Simulation summary

* L10 VIr (P4/mmm), Nb substituting for Ir, 1 in 16: DFT-r2SCAN length of lattice vector a 2.753 angstrom, c-axis lattice parameter 3.646 angstrom, mean dopant–neighbour distance over the 12 closest atoms 2.787 angstrom, volume change per atom 1.294 %
* Co3TlInO8 (Cm, No. 8): DFT-r2SCAN crystallographic density D_x 7.469 g cm⁻³, average nearest-neighbor distance 1.912 angstrom, length of lattice vector a 10.51 angstrom, unit-cell parameter b 5.757 angstrom, c-axis lattice parameter 4.866 angstrom, conventional unit-cell parameter β 109.6 deg
* Sr2SnO4 (P42/ncm, No. 138), Na-for-Sr substitution, 1/8 substitution: DD-RSH-CAM computed width of the largest electronic gap close to E_F 3.603 eV, computed E_LUMO − E_HOMO 1.514 eV, net magnetic moment of the simulation cell (spin only) 1 μB, largest single-site spin moment (m_max) 0.507 μB [measured: undoped Sr2SnO4 (Cmce): optical gap = 4.6 eV (roughly, at an unstated temperature, by optical absorption)]
* LaPt2SnP (P4/nmm, No. 129): DFT-r2SCAN length of lattice vector a 4.512 angstrom, c-axis lattice parameter 10.06 angstrom, crystallographic density D_x 11.01 g cm⁻³, average nearest-neighbor distance 2.689 angstrom, minimum atomic pair distance r_min 2.435 angstrom